Simulation summary

formula, symmetry, functional, shear modulus [GPa], Young's modulus [GPa], observed
AgInS4Zn2, "I-42m, no. 121", r2SCAN+rVV10, 22, 61, -
Bi2FeZr6, "P-62m, no. 189", r²SCAN, 50, 128, -
Pd2Y3, "R-3, no. 148", LDA, 11, 33, -
B4CrMg, "Pbam, no. 55", PBEsol, 148, 354, -
O6ScY3, "R3, no. 146", r2SCAN+rVV10, 70, 183, -
D019 Cd3Mg, "P63/mmc, no. 194", r²SCAN, 17, 45, shear modulus 11 GPa (Voigt average from measured stiffnesses)
NbNi8, I4/mmm, r2SCAN+rVV10, 95, 251, -
IrPrZr, "P4/nmm, no. 129", r²SCAN, 25, 69, -
Os3RuY2, "P63/mmc, no. 194", r²SCAN, 51, 143, -
C3NbZr2, "P-3m1, no. 164", r²SCAN, 192, 461, -
alpha-Ga2O3, -, r2SCAN+rVV10, 106, 277, "Ga2O3 (R-3c): Young's modulus 283.4 GPa (film, (0001) face, nanoindentation); Ga2O3 (β, C2/m): shear modulus 88 GPa (single crystal)"
Fe2P2O7, P21/c, r2SCAN+U, 53, 136, -
F6MnZn, "R-3, no. 148", r2SCAN+U, 34, 78, -
B2EuO4, "Pbcn, no. 60", r²SCAN, 38, 98, -
O'3-MnNaO2, -, r²SCAN, 69, 169, -
AgIn3Zr4, "I4/mmm, no. 139", r²SCAN, 40, 105, -
As2Au3Cs3, "R-3m, no. 166", r2SCAN+rVV10, 8, 22, -
ZrMoN, P4/nmm, r²SCAN, 145, 367, -
BaSnGe3O9, P-6c2, r²SCAN, 42, 111, -
IrB3, P63/mmc, r²SCAN, 136, 354, -
O6Sr3W, "P21/c, no. 14", r²SCAN, 54, 141, -
L21 Co2SiTi, -, r²SCAN, 117, 299, -
Cl4FeMn, "R-3m, no. 166", r2SCAN+U+rVV10, 7, 20, -
O7Se2VZn, "P21/c, no. 14", r2SCAN+U, 25, 62, -
LiNbNiO4, "P4322, no. 95", r2SCAN+U, 59, 153, -
C2SiSn, "Pna21, no. 33", r2SCAN+rVV10, 137, 330, -
Cr3S2Te2, "C2/m, no. 12", r²SCAN, 31, 79, -
Mg2O3Y, "Immm, no. 71", r²SCAN, 86, 214, -
AlLa3Te6, "Cmc21, no. 36", r²SCAN, 17, 45, -
Zr8Sn, I4/mmm, r²SCAN, 40, 107, -
NTc2, "P63/mmc, no. 194", r²SCAN, 181, 466, -
FeGeMg, "P4/nmm, no. 129", r²SCAN, 46, 118, -